formula; space group; case; experiment; functional; remark; result
LiMoSO; R3m; at 5 GPa; -; PBEsol; -; "unit-cell edge length a 2.939 Å; lattice constant c 18.02 Å; theoretical density 5.579 g/cm³; avg. NN distance r_NN 2.116 Å; shortest O nearest-neighbour distance 1.952 Å; longest O–neighbour distance in the first coordination sphere 2.205 Å"
In2TeSe; -; two-dimensional (2D) nanosheet; -; PBEsol; without LO-TO splitting; highest Γ-point phonon frequency 214 cm⁻¹
K4SnS4; P-43m; +1.5% biaxial strain in the (001) plane; -; PBEsol+D3(BJ); -; m_e* 0.44 m_0
hexagonal boron nitride; -; -1.6% uniaxial strain along [11-20]; -; revPBE; doubtful: the cell may not be fully relaxed; hole effective mass (harmonic mean over directions) 0.909 m_0
KLaFeTaO6; P4mm; -; -; MACE-MPA-0 (machine-learned potential); not the ground state; bulk modulus B 151 GPa
Ga2S2Se; Imm2; +2.4% biaxial strain in the (100) plane; -; PET-MAD-S 1.6 (machine-learned potential); -; atomic volume 23.9 Å3/atom
AlBN2; P3m1; -1.6% biaxial strain in the (0001) plane; -; PBEsol; -; "unit-cell edge length a 2.806 Å; lattice constant c 4.696 Å; theoretical density 3.414 g/cm³; avg. NN distance r_NN 1.632 Å; shortest Al nearest-neighbour distance 1.788 Å; longest Al–neighbour distance in the first coordination sphere 1.890 Å"
Ta3TiSi8; C222; -1.2% uniaxial strain along [010]; -; LDA; -; mean density of states in a window of roughly ±0.4 eV centred on E_F 0.305 states/eV per atom
Na3As-type potassium arsenide; P6_3/mmc; -; -; LDA; -; calculated E_g^dir 0.391 eV
Cu3PS2Se2; C2; +6.75% shear strain between [100] and [010]; -; PBEsol; -; frequency of the lowest Γ-point optical mode (negative values denote imaginary frequencies) 56.08 cm⁻¹
Li2SnWO6; P4/m; -; -; r2SCAN; -; E_f -2.08 eV atom⁻¹
WMoN2; P-3m1; -1% uniaxial strain along [0001]; -; PBEsol; -; "mean density of states in a window of roughly ±0.2 eV centred on E_F 0.427 states/eV per atom; mean Fermi velocity ⟨v_F⟩ 7.470 10⁵ m/s; energy relative to the unstrained structure 2.234 meV/atom; uniaxial normal stress (compression negative) -6.669 GPa"
Ag (silver); Im-3m; -; Ag (Fm-3m): volume = 17.06 Å³/atom (diffraction); PBEsol; -; atomic volume 16.8 Å3/atom
CoFe; Cmmm; -; CoFe (CuZn type, Pm-3m): ordered moment = 3 μB (for Fe, ordered state); LDA; -; "mean density of states in a window of roughly ±0.2 eV centred on E_F 1.119 states/eV per atom; mean Fermi velocity ⟨v_F⟩ 3.324 10⁵ m/s; spin polarization near E_F -57.83 %; maximum local spin moment 2.415 μ_B"
GeSi3O8; Immm; -; -; r2SCAN; without LO-TO splitting; highest Γ-point phonon frequency 938 cm⁻¹
HfTa4W2C7; R3m; -1.5% biaxial strain in the (0001) plane; -; PBEsol; -; "mean density of states in a window of roughly ±0.4 eV centred on E_F 0.324 states/eV per atom; energy relative to the unstrained structure 9.146 meV/atom; average in-plane stress (tensile positive) -9.286 GPa"
Au2In; P63/mmc; at 15 GPa; -; r2SCAN; -; atomic volume 17.3 Å3/atom
Ni2SSe; P3m1; -; -; LDA; -; E_f -0.29 eV atom⁻¹
ReSSe; P3m1; -; -; PBE+D3(BJ); -; E_f -0.26 eV atom⁻¹
SnGeO4; Cmmm; -2% biaxial strain in the (001) plane; -; rigid-ion Morse (force field); -; frequency of the lowest Γ-point optical mode (negative values denote imaginary frequencies) 162.2 cm⁻¹
Y3ScGa2N6; Pmmm; -; -; PBEsol; -; E_f -1.16 eV atom⁻¹
W2S3Se; P-3m1; -1.2% biaxial strain in the (0001) plane; -; PBE+D3(BJ); -; ε_zz (z normal to the (0001) plane) 0.402 %
2H-silicon carbide; P6_3mc; -1% uniaxial strain along [11-20]; unstrained SiC (3-layer polytype, F-43m): highest zone-centre phonon = 795 cm⁻¹ (Raman); EDIP (force field); without LO-TO splitting; highest Γ-point phonon frequency 1099 cm⁻¹
cubic perovskite cesium calcium chloride; Pm-3m; -3% biaxial strain in the (110) plane; -; PET-MAD-S 1.6+D3(BJ) (machine-learned potential); -; "energy relative to the unstrained structure 10.17 meV/atom; average in-plane stress (tensile positive) -1.841 GPa"
L10 NiFe; P4/mmm; -; NiFe (alloy, Fm-3m): ordered moment = 2.6 μB (for Fe, neutron diffuse scattering); PBE; -; "mean density of states in a window of roughly ±0.2 eV centred on E_F 0.638 states/eV per atom; mean Fermi velocity ⟨v_F⟩ 4.685 10⁵ m/s; spin polarization near E_F -44.28 %; maximum local spin moment 2.633 μ_B"
TiVPbS6; -; two-dimensional (2D) nanosheet, on the lattice of TiVSnS6; -; PBEsol; -; "avg. NN distance r_NN 2.360 Å; out-of-plane distance between the outermost atoms 3.342 Å; mean Pb-site bond distance (CN = 6) 2.705 Å"
HgZnTe2; P3m1; +0.5% uniaxial strain along [0001]; -; Stillinger-Weber (force field); without LO-TO splitting; highest Γ-point phonon frequency 265 cm⁻¹
BiNbO4 (bismuth niobate); Cmmm; -; -; PET-OMAD-S (machine-learned potential); -; "Hill-averaged shear modulus G_H 59.99 GPa; Hill-averaged Young's modulus 159.3 GPa"
TlGe3VO9; P-6c2; -; -; PBE+U; -; net spin moment 0.00 Bohr magnetons per atom
PbCdS2; P3m1; at 2 GPa; -; PBEsol; doubtful; hole effective mass (harmonic mean over directions) 0.618 m_0
Ba4SbNbS8; C2/m; -1.2% uniaxial strain along [010]; -; SevenNet-l3i5 (machine-learned potential); -; atomic volume 28.4 Å3/atom
AuInSe2; P3m1; on the lattice of AuInS2; -; r2SCAN; -; "mean density of states in a window of roughly ±0.2 eV centred on E_F 0.153 states/eV per atom; mean Fermi velocity ⟨v_F⟩ 3.688 10⁵ m/s"